DFT results

We ran HSE06 on gold replacing silicon in β-Si3N4 (1 in 18) and found that its computed maximum gap around the Fermi energy is 3.079 eV and its computed energy of the lowest unoccupied state relative to the highest occupied state is 1.236 eV. As measured, undoped Si3N4 (amorphous) has a band gap of 5.0 eV (stoichiometric).
We ran HSE06 on Ga3AlPAs3 (P3m1) and found that its computed maximum gap around the Fermi energy is 1.696 eV and its computed energy of the lowest unoccupied state relative to the highest occupied state is 1.696 eV.
When CdMg3CsAs3 (Pmm2) is calculated with PBEsol, the computed maximum gap around the Fermi energy is 1.018 eV and the computed energy of the lowest unoccupied state relative to the highest occupied state is 1.018 eV.
We ran HSE06 on copper replacing platinum in PtCs2H4 (P4_2/mnm) (1 in 4) and found that its computed maximum gap around the Fermi energy is 2.360 eV, its computed energy of the lowest unoccupied state relative to the highest occupied state is 1.577 eV, its net spin magnetic moment per cell is 1 μB and its maximum site-projected spin moment is 0.314 μB.
When CsLaIn2Br6 (R3) is calculated with GW (G0W0@r2SCAN), the computed maximum gap around the Fermi energy is 4.697 eV and the computed energy of the lowest unoccupied state relative to the highest occupied state is 4.697 eV.
We ran HSE06 on the neutral selenium vacancy (4-fold site) in KHSe3 (P-1) (30-atom cell) and found that its computed maximum gap around the Fermi energy is 1.842 eV and its computed energy of the lowest unoccupied state relative to the highest occupied state is 1.842 eV.
When silicon replacing aluminum (site 5 of 7) in Al7GaP7As (Cm) (3.57% Si) is calculated with PBEsol, the computed maximum gap around the Fermi energy is 1.321 eV and the computed energy of the lowest unoccupied state relative to the highest occupied state is 0.000 eV.
We ran evGW@r2SCAN on a neutral Si-on-Sn antisite (site 1 of 2) in Sn2Si5Ge7 (P1) (28-atom cell) and found that its computed maximum gap around the Fermi energy is 0.953 eV and its computed energy of the lowest unoccupied state relative to the highest occupied state is 0.953 eV.
When arsenic replacing selenium (site 3 of 3) in Zn5Mg3S5Se3 (Pm) (1 in 6) is calculated with HSE06 (remark: doubtful: a missing or small moment may come from starting with too little spin, or none), the computed maximum gap around the Fermi energy is 2.144 eV, the net spin magnetic moment per cell is 0.000 μB and the maximum site-projected spin moment is 0.000 μB.
We ran N12-SX on alpha-Bi2Se3 and found that its computed maximum gap around the Fermi energy is 0.919 eV and its computed energy of the lowest unoccupied state relative to the highest occupied state is 0.919 eV. Experimentally, it has a band gap of 0.3 eV (rhombohedral, single crystal).
When neutral hydrogen at an interstitial site in AlIn3P3Sb (Cm) (32-atom cell) is calculated with HSE06, the computed maximum gap around the Fermi energy is 0.901 eV and the computed energy of the lowest unoccupied state relative to the highest occupied state is 0.000 eV.
When tungsten replacing silicon in wurtzite-derived BeSiN2 (1 in 16) is calculated with HSE06, the computed maximum gap around the Fermi energy is 2.590 eV, the computed energy of the lowest unoccupied state relative to the highest occupied state is 2.373 eV and the net spin magnetic moment per cell is 2 μB.
We ran vdW-DF3-opt2 on a neutral N vacancy (site 5 of 7) in In3GaAl3N7 (R3m) (42-atom cell) and found that its computed maximum gap around the Fermi energy is 0.544 eV and its computed energy of the lowest unoccupied state relative to the highest occupied state is 0.000 eV.
We ran HSE06 on indium replacing gallium in GaY3S6 (Cmc2_1) (1 in 4) and found that its computed maximum gap around the Fermi energy is 3.106 eV and its computed energy of the lowest unoccupied state relative to the highest occupied state is 3.106 eV. In experiments on undoped GaY3S6 (Cmc21), the band gap is 2.88 eV (powder, optical absorption edge).
We ran HSE06 on germanium replacing aluminum in AlLuO3 (Imma) (1 in 8) and found that its computed maximum gap around the Fermi energy is 6.194 eV and its computed energy of the lowest unoccupied state relative to the highest occupied state is 0.000 eV.
When P substituting for O (5-fold site) in Cd2SnO4 (Pbam) (1 in 16) is calculated with HSE06, the computed maximum gap around the Fermi energy is 0.402 eV and the computed energy of the lowest unoccupied state relative to the highest occupied state is 0.000 eV.
When lithium replacing germanium (next to 3 Se and 3 Te) in Sn2Ge2SeTe3 (R3m) (1 in 8) is calculated with r²SCAN, the computed maximum gap around the Fermi energy is 0.604 eV and the computed energy of the lowest unoccupied state relative to the highest occupied state is 0.000 eV.
When trirutile-type Ta2NiO6 is calculated with B3LYP, the computed maximum gap around the Fermi energy is 4.442 eV, the computed energy of the lowest unoccupied state relative to the highest occupied state is 4.442 eV and the maximum site-projected spin moment is 1.734 μB. In experiments on it, the ordered moment is 1.6 μB (for Ni, 1.5 K, neutron powder diffraction).
When a neutral O vacancy (site 3 of 8) in Ag2Te3Mo3O16 (C2) (24-atom cell) is calculated with PBEsol, the computed maximum gap around the Fermi energy is 1.066 eV and the computed energy of the lowest unoccupied state relative to the highest occupied state is 0.229 eV. Measurements on undoped Ag2Te3Mo3O16 (C2) find a band gap of 2.85 eV.
When K2ZnTe2 (C2/c) is calculated with DD-r2SCANH, the computed maximum gap around the Fermi energy is 3.601 eV and the computed energy of the lowest unoccupied state relative to the highest occupied state is 3.601 eV. In experiments on K2ZnTe2 (Ibam), the band gap is 3.0 eV (powder, optical).
When sulfur replacing oxygen in H4CdCN2OCl2 (P-1) (1 in 4) is calculated with revM06, the computed maximum gap around the Fermi energy is 6.004 eV and the computed energy of the lowest unoccupied state relative to the highest occupied state is 6.004 eV.
We ran HSE06 on sulfur replacing iodine (2-fold site) in In2YKI6 (R3) (1 in 18) and found that its computed maximum gap around the Fermi energy is 1.854 eV, its computed energy of the lowest unoccupied state relative to the highest occupied state is 0.964 eV, its net spin magnetic moment per cell is 1 μB and its maximum site-projected spin moment is 0.240 μB.
We ran HISS on scheelite-type MoBaO4 and found that its computed maximum gap around the Fermi energy is 6.580 eV and its computed energy of the lowest unoccupied state relative to the highest occupied state is 6.580 eV. Experimentally, MoBaO4 (I41/a) has an optical gap of 4.5 eV (scheelite, powder, ball-milled 5 h at 500 rpm, crystallite size 24 nm, UV-Vis absorption).
When carbon replacing oxygen (site 1 of 2) in trirutile Ta2ZnO6 (1 in 24) is calculated with HSE06, the computed maximum gap around the Fermi energy is 2.072 eV, the computed energy of the lowest unoccupied state relative to the highest occupied state is 2.072 eV and the net spin magnetic moment per cell is 2 μB. As measured, undoped Ta2ZnO6 (Pbcn) has a band gap of 4.36 eV.
We ran HSE06 on Cd3Se2Te (Imm2) and found that its computed maximum gap around the Fermi energy is 1.308 eV and its computed energy of the lowest unoccupied state relative to the highest occupied state is 1.308 eV.
We ran r²SCAN on ruthenium replacing zinc in chalcopyrite-type ZnSiP2 (1 in 8) and found that its computed maximum gap around the Fermi energy is 0.448 eV and its computed energy of the lowest unoccupied state relative to the highest occupied state is 0.000 eV. Experiment gives undoped ZnSiP2 (chalcopyrite, I-42d) a band gap of 2.07 eV (pseudodirect).
We ran HSE06 on bismuth replacing manganese in HgMnCd2Te4 (Pmm2) (1 in 4) (remark: doubtful: the moment doesn't fit the electron count, so bands are partly filled on this k-mesh) and found that its computed maximum gap around the Fermi energy is 1.071 eV, its computed energy of the lowest unoccupied state relative to the highest occupied state is 0.000 eV, its net spin magnetic moment per cell is 5 μB and its maximum site-projected spin moment is 4.610 μB.
When lead replacing barium in SnHgBaS4 (Ama2) (1 in 4) is calculated with r²SCAN, the computed maximum gap around the Fermi energy is 2.392 eV and the computed energy of the lowest unoccupied state relative to the highest occupied state is 2.392 eV. As measured, undoped SnHgBaS4 (Ama2) has a band gap of 2.77 eV (powder).
We ran rev-vdW-DF2 on a neutral Te vacancy (site 1 of 2) in Zn4S3Te (Cm) (32-atom cell) and found that its computed maximum gap around the Fermi energy is 0.874 eV and its computed energy of the lowest unoccupied state relative to the highest occupied state is 0.874 eV.
When oxygen replacing sulfur in ordered Cs2S0.5Se0.5 (R-3m) (1 in 4) is calculated with r²SCAN, the computed maximum gap around the Fermi energy is 1.758 eV and the computed energy of the lowest unoccupied state relative to the highest occupied state is 1.758 eV.
We ran r²SCAN on nitrogen replacing oxygen (site 2 of 7) in CoBaP2O7 (P-1) (3.57% N) and found that its computed maximum gap around the Fermi energy is 0.614 eV and its computed energy of the lowest unoccupied state relative to the highest occupied state is 0.614 eV.
When fluorine replacing oxygen (next to 3 Na, 2 Ni and 1 Pb) in PbNiNa2O4 (P2/m) (25% F) is calculated with PBEsol, the computed maximum gap around the Fermi energy is 1.108 eV and the computed energy of the lowest unoccupied state relative to the highest occupied state is 0.000 eV.